Calculated properties

[DFT-PBEsol] Hf4MoN4 (I4/m): ΔHf = -1.6 eV atom⁻¹
[DFT-r2SCAN] YNbO4 (I41/amd): theoretical VBM–CBM gap = 4.6 eV; vs experiment: YNbO4 (monoclinic fergusonite, C2/c): band gap 4.56 eV (powder, 300 K, diffuse reflectance)